## PtMg2Ca [Cmcm]
r²SCAN+rVV10 results
energy of formation: -0.6 eV/atom

## Bi3S4(0001) slab [R-3m]
RPBE results
adsorption energy of H by RPBE: 0.23 eV

## AlZn5La2 [Amm2]
DFT (r2SCAN) results
mean energy of a set of vacancies: 1.25 eV

## CdCa2As2 [Cmc2_1]
hybrid DFT (HSE06) results
computed least direct gap: 1.62 eV
computed band gap with spin-orbit coupling: 1.54 eV
experimental value: band gap = 1.0 eV (UV/vis absorption)